Calculated properties

Task: estimate the PBEsol+SOC result for Mn₂CoFe₃ (space group P4/mmm) (remark: doubtful).
Answer: magnetization M 0.47 μB per atom

Task: estimate the MS-B86bl result for full-Heusler Ru₂VSi (remark: not the ground state).
Answer: magnetization M 0.25 μB per atom

Task: estimate the DFT-PBEsol result for AlPt₂Co₂ (space group C2/m).
Answer: magnetization M 0.65 μB per atom

Task: estimate the DFT (LDA) result for C15 TaCo2 (space group Fd-3m).
Answer: magnetization M 0.00 μB per atom

Task: estimate the OFR2 result for L10 PdMn (space group P4/mmm) (remark: not the ground state).
Answer: magnetization M 2.24 μB per atom

Task: estimate the DFT-PBEsol result for MnIr8 (space group I4/mmm).
Answer: magnetization M 0.13 μB per atom

Task: estimate the LDA+U result for GdKTe₂ (space group R-3m).
Answer: magnetization M 1.75 μB per atom

Task: estimate the DFT-PBEsol result for NiCo₃AgNb (space group R3m) (+0.75% (0001) biaxial strain).
Answer: magnetization M 0.38 μB per atom

Q: What does DFT-PBEsol give for Fe₂TbB₂ (space group I4/mmm)?
A: The magnetization M is 1.41 μB per atom.

Q: What does LDA+U give for Rh₆Sm₂BC (space group Fm-3m)?
A: The magnetization M is 1.02 μB per atom.

Q: What does DFT-HSE06 give for Tl₂VF₄ (space group I4/mmm) (+0.8% (001) biaxial strain)?
A: The magnetization M is 0.43 μB per atom.

Task: estimate the HSEsol result for SmIr2Ge2 (space group I4/mmm).
Answer: magnetization M 1.19 μB per atom

Q: What does TASK give for Ti3VO6 (space group R3)?
A: The magnetization M is 0.10 μB per atom.

Task: estimate the DFT-r2SCAN result for Ga₂Co₂LaB (space group P4/mmm).
Answer: magnetization M 0.30 μB per atom

Q: What does TM give for Mn₇Co (space group Fm-3m) (lattice parameters set to CoNi₇ values)?
A: The magnetization M is 0.36 μB per atom.

Task: estimate the DFT-HSE06 result for Zn₂Co (space group P-3m1).
Answer: magnetization M 0.64 μB per atom

Q: What does DFT-r2SCAN give for AlNiCo₂ (space group P4/mmm) (under uniaxial strain of -3% in the [110] direction, other dimensions fixed)?
A: The magnetization M is 0.78 μB per atom.

Q: What does optB88-vdW give for NiBa₂N₂ (space group Fmmm)?
A: The magnetization M is 0.00 μB per atom.

Q: What does DFT-HSE06 give for NiIrSrBaO₆ (space group F-43m)?
A: The magnetization M is 0.50 μB per atom.

Task: estimate the HSE06+D3(BJ) result for SnVS₂Te₂ (space group P3m1).
Answer: magnetization M 0.26 μB per atom

Q: What does r2SCAN+rVV10 give for CuSiO₃ (space group Pmma) (+1% (001) biaxial strain, out-of-plane dimension fixed) (remark: not the ground state)?
A: The magnetization M is 0.20 μB per atom.

Task: estimate the DFT-HSE06 result for ULi₃O₄ (space group I4/mmm) (under uniaxial strain of +2% in the [100] direction).
Answer: magnetization M 0.12 μB per atom

Q: What does DFT (LDA) give for Ru₆Mo₂CrSi₃ (space group Immm)?
A: The magnetization M is 0.19 μB per atom.

In experiments on unstrained Fe3Si (Fm-3m), the net moment is 1.2 μB/atom (roughly).
Task: estimate the LDA+SOC result for Fe₃Si (space group Fm-3m) (under uniaxial strain of -0.8% in the [001] direction).
Answer: magnetization M 1.20 μB per atom